Crystal; Symmetry; System; measured; Method; Result
TiSnPtSe6; Cm; -; -; optB86b-vdW; calculated smallest direct gap 0.435 eV
In2Hf2O7; C2/m; on the lattice of Sc2Hf2O7; -; HSE; calculated smallest direct gap 4.497 eV
GaAsSSe3; P1; fixed InAsSSe3 cell; -; HSE; calculated smallest direct gap 2.490 eV
Mo2SSe2Te; R3m; +2.4% biaxial strain parallel to (0001), zero out-of-plane strain; -; LC-ωPBE; calculated smallest direct gap 3.704 eV
Cu2ZnGeTe4; I-42m; +1.5% strain applied along the [100] axis; -; HISS; "calculated smallest direct gap 0.887 eV; strain energy 0.921 meV per atom; uniaxial stress (tension positive) 0.748 GPa"
Ag2HgGeSe3Te; Cm; external pressure of 2 GPa; -; HSE; calculated smallest direct gap 0.495 eV
BaMgTe2; R-3m; -; -; HSE; calculated smallest direct gap 2.489 eV
BaSrAg2S2Se; Cm; external pressure of 2 GPa; -; r²SCAN; calculated smallest direct gap 1.456 eV
TiGeO4; Pmn21; -; -; GGA-PBEsol; calculated smallest direct gap 1.646 eV
MgIn2GeO6; R-3; -; -; GGA-PBEsol; calculated smallest direct gap 1.964 eV
rhombohedral Al4C3; R-3m; -2% (10-10) biaxial strain; -; HSE; calculated smallest direct gap 2.793 eV
CsCaAs; P4/nmm; -; -; r²SCAN; calculated smallest direct gap 2.172 eV
Rb2Pt3Se4; Fmmm; -; -; RS-DDH; calculated smallest direct gap 2.343 eV
Lu4SiGe3O14; R-3m; -; -; DD-r2SCANH+SOC; calculated smallest direct gap 6.982 eV
Sn2Ge3SiN8; R3m; -0.75% strain applied along the [0001] axis; -; r²SCAN; calculated smallest direct gap 2.090 eV
InGaN2; R3m; -1% (0001) biaxial strain; In0.5Ga0.5N (alloy, wurtzite, P63mc): band gap = 1.75 eV (film, 295 K, optical absorption); HSE; calculated smallest direct gap 1.272 eV
Cu2AlGaSe4; I-4; -; -; GGA-PBEsol; calculated smallest direct gap 0.501 eV
Cu4SnSiS6; Cm; -; Cu2Sn0.5Si0.5S3 (alloy, Cc): band gap = 1.4 eV; HISS; calculated smallest direct gap 2.203 eV
ScInS3; P21/m; +1.5% strain applied along the [010] axis; -; HSE06+D3; "calculated smallest direct gap 2.892 eV; strain energy 1.812 meV per atom; uniaxial stress (tension positive) 1.256 GPa"
MgBeZnTe3; P3m1; -; -; HSE; "calculated smallest direct gap 2.805 eV; harmonic mean of the directional hole effective masses 0.311 m0"
BeHgZn2S4; I-42m; -; -; DD-r2SCANH; calculated smallest direct gap 3.192 eV
In7P5As2; R3m; -; -; DD-r2SCANH; calculated smallest direct gap 0.974 eV
SiP; R-3m; -2% (0001) biaxial strain; unstrained SiP (Cmc21): band gap = 1.71 eV; sX-LDA; calculated smallest direct gap 2.510 eV
InAlPSb; Pmm2; on the lattice of InGaPSb; -; GW (G0W0@r2SCAN); calculated smallest direct gap 1.016 eV